Computed values

When titanium tetrabromide (TiBr4) (Pa-3) is calculated with DFT-HSE06, the theoretical bandgap energy is 4.14 eV. We ran PBE0 on antiferroelectric orthorhombic lead hafnate and found that its theoretical bandgap energy is 4.58 eV. When PbHfO3 (Pbam) is measured, the band gap is 3.4 eV (perovskite, optical measurement). When alpha-tin selenide (based on the r²SCAN-rVV10 crystal structure) is calculated with r²SCAN0, the theoretical bandgap energy is 1.81 eV. As measured, SnSe (Pnma) has a band gap of 0.98 eV (orthorhombic layered, 80 K, optical absorption). When beta-gallium oxide (r²SCAN-relaxed geometry) is calculated with G₀W₀@PBE, the theoretical bandgap energy is 4.44 eV. Measurements on it find a band gap of 4.8 eV (β, 298 K). We ran SCAN on Cd1 Cs2 Ge3 S8 (P2_12_12_1) and found that its theoretical bandgap energy is 2.68 eV. When it is measured, the band gap is 3.38 eV (orthorhombic). When Cs3Bi2Br9 (P-3m1) (on the r2SCAN+rVV10 structure) is calculated with r²SCANh, the theoretical bandgap energy is 3.26 eV. Experiment gives it an optical gap of 2.62 eV (powder, absorption edge). When half-Heusler MnNiSb (F-43m) is calculated with HSEsol, the theoretical bandgap energy is 0.00 eV. When it is measured, the band gap is 0 eV (C1_b half-Heusler, metallic, no gap). We ran B3LYP on cubic rubidium borohydride (F-43m) and found that its theoretical bandgap energy is 7.79 eV. We ran RPBE on boron subphosphide (B6P) (R-3m) and found that its theoretical bandgap energy is 2.49 eV. Experiment gives B6P (R-3m) a band gap of 3.3 eV (300 K, indirect). When marcasite-type ruthenium diantimonide (r²SCAN-relaxed geometry) is calculated with CAM-B3LYP, the theoretical bandgap energy is 2.93 eV. Experiment gives it a band gap of 0.29 eV (marcasite, single crystal, electrical resistivity). When chalcopyrite silver indium selenide (I-42d) is calculated with DFT-PBEsol, the theoretical bandgap energy is 0.00 eV. When it is measured, the band gap is 1.18 eV. We ran G₀W₀@r²SCAN+U with spin-orbit coupling on 1T-iron(II) iodide (at the r2SCAN+U+rVV10 geometry) and found that its theoretical bandgap energy is 2.60 eV. We ran DFT-r2SCAN on iridium disulfide (IrS2) (Pnma) and found that its theoretical bandgap energy is 0.61 eV. Experimentally, it has an optical gap of 0.9 eV (298 K). When Tl2S (R3) is calculated with rev-vdW-DF2, the theoretical bandgap energy is 0.88 eV. Experiment gives Tl2S (R3) a band gap of 1.12 eV (anti-CdI2-type superstructure, optical absorption). When rhombohedral perovskite cesium germanium chloride (based on the r²SCAN-rVV10 crystal structure) is calculated with LAK, the theoretical bandgap energy is 2.15 eV. When spinel-type potassium tetracyanomercurate is calculated with r²SCAN, corrected for spin-orbit coupling, the theoretical bandgap energy is 6.31 eV.